First-principles data

* orthorhombic dichromium boride, (001) plane strained biaxially by +2.4%: r2SCAN lattice constant a 4.290 Å, lattice constant b 7.468 Å, lattice constant c 14.32 Å, density 6.646 g/cm³, mean distance to the nearest neighbour 2.185 Å, shortest distance from B to its first shell of neighbours 2.153 Å; vs experiment: Cr2B (Fddd): a = 4.261, b = 7.402, c = 14.704 Å (powder, X-ray diffraction, on the paper's own axes); unstrained Cr2B (orthorhombic, Fddd): density = 6.53 g/cm³ (calculated from the unit cell)
* Pd6NiAg (space group P4/mmm): PBEsol lattice constant a 3.861 Å, lattice constant c 7.679 Å, density 11.68 g/cm³, mean distance to the nearest neighbour 2.681 Å, shortest distance from Ni to its first shell of neighbours 2.665 Å, longest distance from Ni to its first shell of neighbours 2.730 Å
* K2N2Cl (space group C2/m): r2SCAN lattice constant a 7.489 Å, lattice constant b 4.228 Å, lattice constant c 8.015 Å, density 2.010 g/cm³, mean distance to the nearest neighbour 2.186 Å, β of the conventional cell 112.7 °
* Ni2Cu7Sn3 (space group P3m1), at 5 GPa: r2SCAN lattice constant a 4.206 Å, lattice constant c 10.37 Å, density 9.600 g/cm³, mean distance to the nearest neighbour 2.552 Å, shortest distance from Sn to its first shell of neighbours 2.533 Å, longest distance from Sn to its first shell of neighbours 3.055 Å
* TaWGe2Si2 (space group C2/m), at 2.5 GPa: r2SCAN lattice constant a 8.723 Å, lattice constant b 3.281 Å, lattice constant c 6.578 Å, density 10.77 g/cm³, mean distance to the nearest neighbour 2.655 Å, mean distance from the Ta site to its 10 nearest neighbours 2.711 Å
* Mg4BC (space group P3m1): r2SCAN lattice constant a 2.946 Å, lattice constant c 11.70 Å, density 2.266 g/cm³, mean distance to the nearest neighbour 2.393 Å
* C20H17ClN2O4 (space group P1), at 4.5 GPa: rVV10 lattice constant a 5.073 Å, lattice constant b 8.800 Å, lattice constant c 8.887 Å, density 1.778 g/cm³, mean distance to the nearest neighbour 1.167 Å, shortest distance from O to its first shell of neighbours 1.464 Å; vs experiment: C20H17ClN2O4 (P1): a = 5.711, b = 9.011, c = 9.451 Å (single crystal, 296 K, single-crystal X-ray diffraction, on the paper's own axes)
* Ca2Au4GaGe3 (space group P-4m2), at 2 GPa: r2SCAN lattice constant a 4.281 Å, lattice constant c 10.87 Å, density 9.637 g/cm³, mean distance to the nearest neighbour 2.678 Å, shortest distance from Au to its first shell of neighbours 2.470 Å, longest distance from Au to its first shell of neighbours 2.606 Å
* Pb2Cd3SeTe4 (space group I4mm), at 6 GPa: r2SCAN lattice constant a 4.277 Å, lattice constant c 29.64 Å, density 8.213 g/cm³, mean distance to the nearest neighbour 2.889 Å, shortest distance from Te to its first shell of neighbours 2.817 Å, longest distance from Te to its first shell of neighbours 3.128 Å
* TiPtGe (space group P4/nmm), (001) plane strained biaxially by +1.5%: r2SCAN lattice constant a 4.471 Å, lattice constant c 5.635 Å, density 9.305 g/cm³, mean distance to the nearest neighbour 2.621 Å, shortest distance from Ti to its first shell of neighbours 2.573 Å, longest distance from Ti to its first shell of neighbours 3.161 Å
* Ag2Cd2InGa (space group Pm): r2SCAN lattice constant a 5.541 Å, lattice constant b 3.076 Å, lattice constant c 7.049 Å, density 8.663 g/cm³, mean distance to the nearest neighbour 2.850 Å, β of the conventional cell 94.08 °
* CdHg2ZnTe4 (space group I-4), +0.8% biaxial strain in the (001) plane: HSE06 lattice constant a 6.504 Å, lattice constant c 12.79 Å, density 6.684 g/cm³, mean distance to the nearest neighbour 2.741 Å, shortest distance from Cd to its first shell of neighbours 2.839 Å, longest distance from Cd to its first shell of neighbours 2.839 Å
* PuBr3-type neodymium tribromide: rev-vdW-DF2 lattice constant a 4.126 Å, lattice constant b 12.60 Å, lattice constant c 9.080 Å, density 5.402 g/cm³, mean distance to the nearest neighbour 2.962 Å; vs experiment: a = 4.11, b = 12.65, c = 9.16 Å (on the paper's own axes), density = 5.3 g/cm³
* orthorhombic-I zirconium(IV) oxide, (001) plane strained biaxially by -1.6%: r2SCAN lattice constant a 5.020 Å, lattice constant b 9.937 Å, lattice constant c 5.333 Å, density 6.153 g/cm³, mean distance to the nearest neighbour 2.072 Å, shortest distance from O to its first shell of neighbours 2.037 Å; vs experiment: ZrO2 (Pbca): a = 10.086, b = 5.261, c = 5.091 Å (powder, time-of-flight neutron diffraction, on the paper's own axes); unstrained ZrO2 (phase not stated): density = 5.89 g/cm³
* Nb3Co8Pt (space group P3m1), at 9 GPa: r2SCAN lattice constant a 4.689 Å, lattice constant c 7.709 Å, density 10.70 g/cm³, mean distance to the nearest neighbour 2.451 Å, shortest distance from Pt to its first shell of neighbours 2.726 Å, longest distance from Pt to its first shell of neighbours 2.847 Å
* Y2IrPd3 (space group R-3m): r2SCAN lattice constant a 5.333 Å, lattice constant c 13.43 Å, density 10.38 g/cm³, mean distance to the nearest neighbour 2.828 Å, shortest distance from Ir to its first shell of neighbours 2.716 Å, longest distance from Ir to its first shell of neighbours 2.716 Å
* HfTi3Si4 (space group Pmmm): r2SCAN lattice constant a 3.695 Å, lattice constant b 4.300 Å, lattice constant c 7.640 Å, density 5.943 g/cm³, mean distance to the nearest neighbour 2.639 Å, shortest distance from Si to its first shell of neighbours 2.612 Å
* Sr2Cu2ZrSe5 (space group C2/m): r2SCAN lattice constant a 13.60 Å, lattice constant b 4.045 Å, lattice constant c 9.522 Å, density 5.570 g/cm³, mean distance to the nearest neighbour 2.572 Å, β of the conventional cell 116.2 °
* Sn4GeSi3 (space group P3m1): r2SCAN lattice constant a 4.212 Å, lattice constant c 14.27 Å, density 4.784 g/cm³, mean distance to the nearest neighbour 2.568 Å, shortest distance from Sn to its first shell of neighbours 2.595 Å, longest distance from Sn to its first shell of neighbours 2.729 Å
* HfTi4N (space group C2/c), (010) plane strained biaxially by +1.2%: r2SCAN lattice constant a 13.43 Å, lattice constant b 5.167 Å, lattice constant c 5.755 Å, density 6.621 g/cm³, mean distance to the nearest neighbour 2.222 Å, shortest distance from Hf to its first shell of neighbours 2.954 Å
* Nb3Si (space group I-4): r2SCAN lattice constant a 10.29 Å, lattice constant c 5.149 Å, density 7.477 g/cm³, mean distance to the nearest neighbour 2.597 Å; vs experiment: Nb3Si (hexagonal): density = 7.8 g/cm³
* Ca4Sb2S (space group I4/mmm): r2SCAN lattice constant a 5.143 Å, lattice constant c 16.37 Å, density 3.342 g/cm³, mean distance to the nearest neighbour 2.810 Å
* Pt2GeSn (space group Fdd2): PBEsol lattice constant a 10.80 Å, lattice constant b 13.84 Å, lattice constant c 7.861 Å, density 13.15 g/cm³, mean distance to the nearest neighbour 2.592 Å
* Ca2PdCuP2 (space group P-6m2): r2SCAN lattice constant a 4.034 Å, lattice constant c 8.186 Å, density 4.491 g/cm³, mean distance to the nearest neighbour 2.583 Å, shortest distance from P to its first shell of neighbours 2.329 Å, longest distance from P to its first shell of neighbours 2.329 Å
* Hg2Zn3Se4Te (space group R3m): HSE06 lattice constant a 4.226 Å, lattice constant c 51.99 Å, density 6.447 g/cm³, mean distance to the nearest neighbour 2.550 Å, shortest distance from Hg to its first shell of neighbours 2.641 Å, longest distance from Hg to its first shell of neighbours 2.659 Å
* ScNb3C2P2 (space group P3m1): r2SCAN lattice constant a 3.304 Å, lattice constant c 11.83 Å, density 6.082 g/cm³, mean distance to the nearest neighbour 2.326 Å, shortest distance from Nb to its first shell of neighbours 2.231 Å, longest distance from Nb to its first shell of neighbours 2.254 Å
* antifluorite dimagnesium germanide, (111) plane strained biaxially by -1%: HSE06 lattice constant a 6.362 Å, density 3.129 g/cm³, mean distance to the nearest neighbour 2.743 Å, shortest distance from Ge to its first shell of neighbours 2.743 Å, longest distance from Ge to its first shell of neighbours 2.788 Å, strain normal to the (111) plane 1.110 %; vs experiment: unstrained Mg2Ge (antifluorite, Fm-3m): a = 6.38 Å (298 K), density = 3.08 g/cm³
* Fe3CoSi4 (space group R3): PBEsol lattice constant a 6.222 Å, lattice constant c 7.647 Å, density 6.584 g/cm³, mean distance to the nearest neighbour 2.266 Å, shortest distance from Fe to its first shell of neighbours 2.262 Å, longest distance from Fe to its first shell of neighbours 2.708 Å
* AuAg4In (space group Cmmm): r2SCAN lattice constant a 4.104 Å, lattice constant b 12.87 Å, lattice constant c 4.091 Å, density 11.42 g/cm³, mean distance to the nearest neighbour 2.898 Å
* HfCo2NiSi5 (space group P3m1), uniaxial strain ε = +1.6% along [0001]: r2SCAN lattice constant a 3.826 Å, lattice constant c 9.851 Å, density 6.588 g/cm³, mean distance to the nearest neighbour 2.315 Å, shortest distance from Si to its first shell of neighbours 2.243 Å, longest distance from Si to its first shell of neighbours 2.940 Å
* ReAu3Cu (space group C2/c), (100) plane strained biaxially by -2%: PBEsol lattice constant a 4.811 Å, lattice constant b 13.77 Å, lattice constant c 4.672 Å, density 18.31 g/cm³, mean distance to the nearest neighbour 2.688 Å, shortest distance from Cu to its first shell of neighbours 2.667 Å
* Nb2Mo2CN3 (space group P3m1), at 6 GPa: r2SCAN lattice constant a 2.903 Å, lattice constant c 11.45 Å, density 8.582 g/cm³, mean distance to the nearest neighbour 2.170 Å, shortest distance from C to its first shell of neighbours 2.209 Å, longest distance from C to its first shell of neighbours 2.214 Å